| compound | space group | method | formation energy from the elements [eV per atom] | measured |
|---|---|---|---|---|
| cubic TiS2 | Fd-3m | r2SCAN meta-GGA | -1.51 | TiS2 (P-3m1): formation enthalpy -407 kJ/mol (powder, thermochemical tables of Kubaschewski et al.) |
| H₆O₂ICl | R3m | RPA@r2SCAN | -0.76 | - |